Calculated properties

compound  space group  system  functional  remark  net moment [μB/atom]  measured
Ba2IrZnO6  Fm-3m  +1% biaxial strain in the (001) plane  SCAN+rVV10  not the ground state  0.00  -
B2 NiMn  Pm-3m  +4.5% uniaxial strain along [001]  PBEsol  -  2.16  -
Heusler InPd₂Mn  -  pressurized to 10 GPa  HSE06  -  1.15  -
Rb2MoCl4Br2  I4/mmm  -  LDA  -  0.22  -
V2TeSe3  P-3m1  -  r2SCAN+D3(BJ)  -  0.39  -
TiPd3Zn2  P4/mmm  -  optB86b-vdW+SOC  -  0.06  -
full-Heusler GaMnCo₂  -  uniaxial strain ∥ [111]: +1.5%  WC  -  1.02  unstrained GaMnCo2 (cubic Heusler, Fm-3m): saturation moment per atom 1.01 μB
silver iron selenide (AgFeSe₂)  I-42d  fixed AgFeS₂ cell  LDA  -  0.00  -
Fe₂Sb₂O₇  C2/m  -  HSEsol  not the ground state  0.73  -
CoPt intermetallic  Pmma  -  WC  not the ground state  0.00  CoPt (P4/mmm): net moment 1.2 μB/atom
titanium vanadium tin sulfide (TiV₂SnS₈)  P2/m  -  r2SCAN+D3(BJ)  -  0.17  -
calcium ruthenium lead oxide (CaRuPb₂O₆)  R-3  -  PBEsol  -  0.14  -
Mn₂FeZn intermetallic  P4/mmm  -  HSE06  doubtful: it relaxed to a cell whose proportions differ from the given one's by over 8%  2.70  -
Mn₃Pt intermetallic  Pm-3m  (110)-plane biaxial strain: +3%, cell clamped out of plane  PBEsol  doubtful  0.30  -
DyAu₃Ga₂ intermetallic  P6/mmm  -  HSE06  -  0.76  -
MoVSSe₃  P3m1  fixed NbMoSSe₃ cell  r2SCAN+D3(BJ)  -  0.17  -